Q: What does DFT (PBE) give for Al₂CS (R3m) (+2% strain along [112̄0], no Poisson relaxation)?
A: The lowest Γ-point phonon frequency excluding acoustic modes (imaginary reported as negative) is 149.5 cm⁻¹.

Task: estimate the PBE+U result for Zn₉Ag₂Gd (P6₃/mmc).
Answer: formation energy per atom -0.15 eV atom⁻¹

Task: estimate the MACE-MPA-0 (machine-learned potential) result for Ga₂La₃Eu₃O₁₀ (Fmm2) (remark: without LO-TO splitting).
Answer: highest-frequency Γ mode without LO–TO splitting 591 cm⁻¹

Task: estimate the DFT (PBE) result for ZrGeSi4N8 (F-43m).
Answer: mean atomic volume 9.7 Å^3/atom

Task: estimate the DFT (r2SCAN) result for WMoO6 (Imma) (remark: doubtful).
Answer: effective mass of electrons 0.26 mₑ

Q: What does DFT (r2SCAN) give for WC-type MoN (P-6m2) (+2% uniaxial strain along [1-100])?
A: The lowest Γ-point phonon frequency excluding acoustic modes (imaginary reported as negative) is 477.7 cm⁻¹.

Q: What does r²SCAN+D4 give for indium phosphide (InP)?
A: The Poisson's ratio (Hill) is 0.283, the empirically predicted hardness HV is 5.270 GPa, the polycrystalline longitudinal elastic wave velocity vl is 4.926 km s⁻¹, the vt (polycrystal) is 2.711 km s⁻¹ and the Debye temperature from elastic wave velocities is 305.7 K.
In the lab, it shows a Poisson's ratio of 0.37 (zincblende, single crystal, 300 K, stress and strain within (111) plane, derived from measured elastic constants, ultrasound velocity), a microindentation hardness of 4.1 GPa, a longitudinal speed of sound of 5.13 km/s (zincblende, 300 K), a transverse speed of sound of 3.1 km/s and a Debye temperature of 420 K.

Task: estimate the DFT (LDA) result for CdMnSe2 (Cm) (-0.8% biaxial strain in the (010) plane) (remark: doubtful).
Answer: hole eff. mass (directional harmonic avg.) 0.539 mₑ

Task: estimate the PBE+D3(BJ) result for NbWS₂Te₂ (P6̄m2).
Answer: density 7.943 g/cm3, mean nearest-neighbor separation 2.615 angstrom, unit cell dimension a 3.284 angstrom, lattice constant c 13.34 angstrom and mean Nb-site bond distance (CN = 6) 2.792 angstrom

Q: What does SevenNet-l3i5+D3(BJ) (machine-learned potential) give for Al₃InAs₄ (Cm) (-1% [001] uniaxial strain)?
A: The strain energy is 0.565 meV/atom and the longitudinal stress in uniaxial tension (+) or compression (−) is -0.750 GPa.

Q: What does DFT (PBE) give for AuLaGe (P6₃mc) (remark: doubtful)?
A: The DOS near EF (about ±0.2 eV) is 0.218 states/eV per atom.

Task: estimate the DFT (PBEsol) result for Ni3Al4 (C2/m).
Answer: shortest Al–neighbor distance in the first coordination shell 2.375 angstrom and d_max from Al to its first coordination shell 2.487 angstrom

Task: estimate the PBE+D3(BJ) result for In₂PAs (P4̄m2) (remark: doubtful: the gap is so narrow that the bands may be crossed or inverted).
Answer: calculated min. direct gap 0.097 eV

Task: estimate the DFT (PBEsol) result for rhombohedral bismuth (R3̄m) (-1.5% (0001) biaxial strain).
Answer: lowest Γ-point phonon frequency excluding acoustic modes (imaginary reported as negative) 72.76 cm⁻¹

Task: estimate the DFT (PBE) result for LiPb2O6I (Fm-3m) (-3% biaxial strain in the (111) plane).
Answer: strain energy 15.19 meV/atom and mean in-plane stress σ∥ (positive = tensile) -6.343 GPa

Task: estimate the DFT (PBEsol) result for TiPtIr2Si4 (Pm).
Answer: mean atomic volume 14.8 Å^3/atom

Q: What does PBE+D3(BJ) give for ZnSn₃O₄ (Pmm2)?
A: The calculated min. direct gap is 1.737 eV.

Task: estimate the DFT (PBE) result for AlIn₂Sb₃ (I4̄m2).
Answer: compression modulus 39 GPa

Task: estimate the DFT (r2SCAN) result for In₆Se₇ (P2₁/m) (+0.8% (001) biaxial strain).
Answer: mean atomic volume 26.6 Å^3/atom
Experiment gives unstrained In6Se7 (P21) a volume of 25.55 Å³/atom (diffraction).

Task: estimate the optB86b-vdW result for CrHf₃N₄ (C2/m).
Answer: DOS near EF (about ±0.2 eV) 0.246 states/eV per atom, spin polarisation of the electronic states near the Fermi level -55.72 % and maximum local spin moment 0.981 Bohr magnetons

Task: estimate the DFT (r2SCAN) result for RuNbO₄ (Cmmm) (+1% (010) biaxial strain).
Answer: d_max from O to its first coordination shell 2.035 angstrom and lattice strain Δd/d0 of the (010) planes -0.460 %

Task: estimate the DFT (PBEsol) result for Be4TeO7 (F-43m) (at 12 GPa).
Answer: unit cell dimension a 7.465 angstrom, density 4.401 g/cm3, mean nearest-neighbor separation 1.624 angstrom, shortest Te–neighbor distance in the first coordination shell 1.903 angstrom, d_max from Te to its first coordination shell 1.903 angstrom and volumetric strain -5.412 %
Measurements on Be4TeO7 (F-43m) at ambient pressure find a = 7.577 Å (diffraction). Measurements on Be4TeO7 (cubic, F-43m) at ambient pressure find a density of 4.2 g/cm³ (powder, measured density).

Q: What does HSE06@PBE give for K₃Cl₂Br (I4/mmm) (+2% [110] uniaxial strain)?
A: The calculated energy band gap is 5.92 eV.

Q: What does DFT (PBEsol) give for Sn4Si (R-3m)?
A: The stiffness matrix element C44 is 23.29 GPa, the Poisson's ratio (Hill) is 0.281, the empirically predicted hardness HV is 3.649 GPa, the polycrystalline longitudinal elastic wave velocity vl is 3.880 km s⁻¹, the vt (polycrystal) is 2.140 km s⁻¹ and the Debye temperature from elastic wave velocities is 224.4 K.